Simulation summary

cubic Mn₃Ir [#221] was studied in r2SCAN meta-GGA, where its volume per atom equals 15.0 Å³ per atom.
Within r2SCAN meta-GGA, trigonal ordered AlP₀.₅As₀.₅ [#156] (-2.4% biaxial strain in the (0001) plane) is found to have a minimum optical phonon frequency ω_min at the Γ point (imaginary modes negative) of 91.73 cm-1, an average κ_L at room temperature of 63.53 W m-1 K-1, a basal-plane (⊥ c) lattice thermal conductivity at room temperature of 69.09 W m-1 K-1, a lattice thermal conductivity parallel to c (300 K) of 52.42 W m-1 K-1 and an isotropic average of the lattice thermal conductivity tensor at room temperature in the absence of isotopic disorder of 63.53 W m-1 K-1.
Within OFR2, ZrAl3-type Pd₃In [#139] (-2% biaxial strain in the (100) plane) is found to have an energy difference ΔE with respect to the unstrained lattice of 8.441 meV per atom and a direction-averaged in-plane stress σ_ip (positive for tension) of -4.545 GPa.
Ba2CdWO6 [I4/m] (at 2 GPa) was studied in SevenNet-l3i5 (machine-learned potential) (remark: without LO-TO splitting), where its highest Γ-point phonon frequency equals 783 cm-1. When Ba2CdWO6 (Fm-3m) at ambient pressure is measured, the highest zone-centre phonon is 845 cm⁻¹ (powder, Raman).
Within r2SCAN meta-GGA, rhombohedral ordered Mg₀.₂₅Cd₀.₇₅S [#160] is found to have a ρ of 4.115 g/cm3, a mean nearest-neighbor separation of 2.508 angstrom, a length of lattice vector a of 4.119 angstrom, a cell parameter along the c axis of 40.35 angstrom and a mean distance between the sulfur site and the 4 closest atoms of 2.523 angstrom.
stannite Cu₂ZnSiTe₄ was studied in B3LYP, where its volume per atom equals 28.4 Å³ per atom.
Within GGA-PBEsol, monoclinic Ba₃MgZn₂Cu₆ [#12] is found to have a shear sound speed (polycrystalline) of 1.871 km/s and a Debye temperature derived from elastic moduli of 221.5 K.
monoclinic Ag₃AuSn [#8] was studied in GGA-PBEsol, where its electronic density of states near the Fermi level (within about 0.4 eV) equals 0.277 states/eV per atom, its G_VRH equals 25.07 GPa, its Young's modulus E in the Hill approximation equals 70.00 GPa, its maximum zone-centre vibrational frequency of the computational cell equals 144.3 cm-1, its alloy formation enthalpy from the I4/m parent compounds Ag₄Sn and Au₄Sn equals -27.29 meV per atom and its VRH Poisson's ratio equals 0.396.
w-BN [P63mc] (-2.4% uniaxial strain along [1-100]) was studied in PET-OMat-S (machine-learned potential), where its volume per atom equals 5.8 Å³ per atom. Measurements on unstrained BN (F-43m) find a volume of 5.91 Å³/atom (diffraction).
Rb3As [Fm-3m] was studied in PET-OMAD-S (machine-learned potential) (remark: without LO-TO splitting), where its highest Γ-point phonon frequency equals 89 cm-1.
Zr4TiZn [P4/mmm] was studied in GGA-PBEsol, where its formation energy equals -0.06 eV/atom.
Within r2SCAN meta-GGA, cubic CdSn₃Se₄ [#221] is found to have an electronic density of states near the Fermi level (within about 0.4 eV) of 0.140 states/eV per atom, a G_VRH of 28.88 GPa, a Young's modulus E in the Hill approximation of 73.96 GPa, a maximum zone-centre vibrational frequency of the computational cell of 101.9 cm-1, an alloy formation enthalpy from the Fm-3m parent compounds CdSe and SnSe of 14.35 meV per atom and a VRH Poisson's ratio of 0.280.
Within r2SCAN meta-GGA, 33R-SiC [R3m] (+1.5% biaxial strain in the (0001) plane) is found to have a length of lattice vector a of 3.125 angstrom, a cell parameter along the c axis of 82.88 angstrom, a ρ of 3.136 g/cm3, a mean nearest-neighbor separation of 1.893 angstrom, a d_min(C–first shell) of 1.890 angstrom and a d_max from C to its first coordination shell of 1.909 angstrom. Experimentally, unstrained SiC (33R, R3m) has a = 3.073, c = 82.96 Å. Experimentally, unstrained SiC (moissanite (hexagonal), P63mc) has a density of 3.2 g/cm³.
tetragonal HfSi₃C₄ [#115] was studied in GGA-PBEsol, where its volume per atom equals 11.6 Å³ per atom.
Within DFT-LDA, NaAg3TiSe4 [P-43m] is found to have a second-order elastic constant C44 of 6.50 GPa, a VRH Poisson's ratio of 0.394, a polycrystalline longitudinal sound velocity of 3.237 km/s, a shear sound speed (polycrystalline) of 1.353 km/s and a Debye temperature derived from elastic moduli of 156.5 K.
tetragonal Ga₂SiS [#122] was studied in GGA-PBEsol (remark: doubtful), where its m_e* equals 0.10 mₑ.
orthorhombic Ca₂ScC₃ [#71] (on the lattice of Ca2ScO3) was studied in HSE06 hybrid DFT, where its electronic density of states near the Fermi level (within about 0.2 eV) equals 0.582 states/eV per atom.
Within MACE-MPA-0 (machine-learned potential), RhCu2Sn [C2/m] is found to have a maximum zone-centre vibrational frequency of the computational cell of 201.6 cm-1.
monoclinic Na₂YBiSe₄ [#10] was studied in DD-PBE0, where its calculated band gap equals 2.41 eV.
Within HISS+SOC, monoclinic TaAu₅ [#12] (at 9 GPa) is found to have a volume per atom of 16.5 Å³ per atom.
Within TASK, tetragonal Ag₂CuNbTe₄ [#111] is found to have a calculated band gap of 1.35 eV.
CaPdO3 [P6322] was studied in GGA-PBEsol (remark: doubtful), where its m_h* (harmonic average over directions) equals 2.915 mₑ.
monoclinic InAu₂Sb [#6] (+1.5% uniaxial strain along [010], other dimensions held) was studied in MACE-MPA-0 (machine-learned potential), where its minimum optical phonon frequency ω_min at the Γ point (imaginary modes negative) equals 29.34 cm-1.
Within r2SCAN meta-GGA, Cu2ScAlS4 [I-42m] (remark: without LO-TO splitting) is found to have a highest Γ-point phonon frequency of 432 cm-1.
monoclinic CaNi₃ZnAl [#10] was studied in GGA-PBEsol, where its volume per atom equals 14.5 Å³ per atom.
tetragonal Ti₂Sn [#139] was studied in N12, where its formation energy equals -0.44 eV/atom.
orthorhombic Zr₃GeO₈ [#47] was studied in vdW-DF-cx, where its formation energy equals -3.19 eV/atom.
Within HSE06 hybrid DFT, Mn2NiPt9 [P-3m1] (+2.4% biaxial strain in the (0001) plane) is found to have an electronic density of states near the Fermi level (within about 0.4 eV) of 0.584 states/eV per atom, a spin polarization ratio near the Fermi energy of -8.70 % and a maximum local spin moment of 4.406 Bohr magnetons.
hexagonal RbBrF₂ [#194] (+2% biaxial strain in the (0001) plane) was studied in HISS, where its volume per atom equals 28.0 Å³ per atom.
tetragonal ordered Hg₀.₆Zn₀.₄Te [#119] (-1.2% uniaxial strain along [001]) was studied in BEEF-vdW (remark: doubtful: the result may have an error that comes from the set-up or the analysis), where its minimum optical phonon frequency ω_min at the Γ point (imaginary modes negative) equals -60.66 cm-1.
Within DFT-LDA, WV3N4 [Pmm2] (on the lattice of WMo3N4) is found to have an electronic density of states near the Fermi level (within about 0.2 eV) of 0.439 states/eV per atom.
Within HISS, orthorhombic VNi [#65] (remark: doubtful: it relaxed to a cell whose proportions differ from the given one's by over 8%; without LO-TO splitting) is found to have a highest Γ-point phonon frequency of 332 cm-1.